Crystal & Symmetry & Case & Method & Remark & Result & experimental value \\
\hline
wurtzite cadmium monosulfide & - & - & PBEsol & - & volume 25 Å³/atom & volume = 25.12 Å³/atom (diffraction) \\
Ga3InAs4 & Cm & silicon atom occupying an arsenic lattice site (Si_As) (site 1 of 8), 1/24 substitution & PBEsol & - & lattice constant a 7.057 Å; lattice constant b 4.075 Å; lattice constant c 26.76 Å; mean distance from the doped site to its 4 nearest neighbours 2.402 Å; change in volume per atom -0.324 % & - \\
calcium dichloride (CaCl2) & Fm-3m & (111) face, film 7.6 angstroms in thickness & HSE06@PBE & - & electron affinity 1.9 eV & - \\
Ru2NbSrSi2 & P4mm & tungsten atom occupying a niobium lattice site (W_Nb), 1/4 substitution & PBE & - & substitution energy 1.6 eV & - \\
LiAg3 & I4/mmm & (100) surface, 7.9 Å film & PBE+D4 & doubtful & density of states within about 0.2 eV of the Fermi level 0.440 states/eV per atom & - \\
Ni2GeSi & Pmn2_1 & (100) face, film 8.5 angstroms in thickness & PBE & - & surface energy 1.6 J/m2 & - \\
Pb6Se2STe3 & Cm & - & r2SCAN & - & energy of formation -0.6 eV/atom & - \\
Co2Mn & P-3m1 & (0001) face, film 17.8 angstroms in thickness & PET-OMat-S (machine-learned potential) & - & surface energy 2.2 J/m2 & - \\
NiCoGe2Si2 & R3m & palladium atom occupying a cobalt lattice site (Pd_Co), 1/4 substitution & PBEsol & - & density of states within about 0.4 eV of the Fermi level 0.294 states/eV per atom & - \\
FeCo & P-6m2 & (11-20) face, film 7.4 angstroms in thickness & PBE & doubtful & mean distance to the nearest neighbour 2.340 Å; distance between the film's outermost nuclei 5.964 Å; shortest distance between two atoms 2.310 Å & - \\
MoWSi4 & Cmme & (110) face, film 5.9 angstroms in thickness & PBEsol & - & work function 4.9 eV & - \\
Cd5S3Se2 & Cm & (010) face, film 8.5 angstroms in thickness & vdW-DF-cx & - & calculated band gap 1.7 eV & - \\
TiHf2Se6 & C2/m & freestanding sheet, 2-layer & optB88-vdW & doubtful: the gap is so narrow that the bands may be crossed or inverted & calculated smallest direct gap 0.122 eV & - \\
orthorhombic divanadium pentoxide & Pmmn & - & PBE & doubtful: it includes the strain energy of another functional's geometry & energy of formation -2.2 eV/atom & formation enthalpy = -1551 kJ/mol (orthorhombic, 298 K) \\
GeC & P63/mmc & sheet, 1 layer & rSCAN & - & ionization energy 5.1 eV & - \\
Fe2InSb & P21 & - & PET-OMat-S (machine-learned potential) & - & shear modulus (Hill average) 19.07 GPa; Young's modulus (Hill average) 51.83 GPa; Poisson's ratio (Hill average) 0.359; longitudinal speed of sound in a polycrystal 3.247 km/s; transverse speed of sound in a polycrystal 1.523 km/s; elastic Debye temperature 196.3 K & - \\
PtAsF & P3m1 & freestanding sheet, number of layers: 1 & rev-vdW-DF2 & doubtful & cleavage energy 0.6 J/m2 & - \\
GeSi3 & R3m & (11-20) face, 5.8 Å slab, dangling bonds saturated with H & HSE06@PBE & - & calculated band gap 2.1 eV & - \\
Sn2CuAu & P-3m1 & (11-20) face, film 8.5 angstroms in thickness & PBEsol & - & mean distance to the nearest neighbour 2.656 Å; distance between the film's outermost nuclei 6.383 Å; shortest distance between two atoms 2.629 Å & - \\
PbIn & C2/m & (010) face, film 10.3 angstroms in thickness & PBEsol & - & work function 3.9 eV & - \\
AlGaInAs3 & Imm2 & (010) face, film 8.2 angstroms in thickness & PBEsol+D3 & - & electron affinity 4.1 eV & - \\
δ-Al3Ni2 & P-3m1 & neutral Ni-on-Al antisite (6-fold site), 30-atom cell & PBE & - & density of states within about 0.4 eV of the Fermi level 0.413 states/eV per atom & - \\
wollastonite (monocalcium silicate) & P-1 & - & r2SCAN & - & lattice constant a 7.090 Å; lattice constant b 7.329 Å; lattice constant c 7.939 Å & - \\
carborundum (SiC) & Pmma & - & PBEsol & - & volume 11 Å³/atom & SiC (R3m): volume = 10.33 Å³/atom (diffraction) \\